GGA-PBEsol predicts that zinc-blende TiC (F-43m) has an isotropic shear modulus μ (Hill approximation) of 33.91 GPa, a VRH-averaged elastic modulus E of 95.50 GPa, an E − E_rocksalt of 774.3 meV atom⁻¹, an isotropic Poisson ratio (VRH) of 0.408 and a polycrystalline longitudinal sound velocity of 7.522 km s⁻¹. In the lab, TiC (Fm-3m) shows a shear modulus of 186 GPa (single crystal, 298 K), a Young's modulus of 462 GPa (5% porosity) and a longitudinal speed of sound of 10.12 km/s (ceramic, ultrasonic pulse-echo). In the lab, TiC (face centered cubic, Fm-3m) shows a Poisson's ratio of 0.19. GGA-PBEsol predicts that Ga2Se2Te (I41md) (+1% biaxial strain in the (100) plane) has a computed direct gap Eg,dir of 1.639 eV. PET-OMAD-S (machine-learned potential) predicts that chalcopyrite zinc germanium phosphide (I-42d) (+3% [110] uniaxial strain) has a mean atomic volume of 20.0 Å³ per atom. In experiments on unstrained ZnGeP2 (I-42d), the volume is 20.05 Å³/atom (diffraction). r2SCAN+D3(BJ)-ATM predicts that triclinic C6H6Br2N2O (P-1) (remark: doubtful) has a CBM effective mass of 5.32 m0.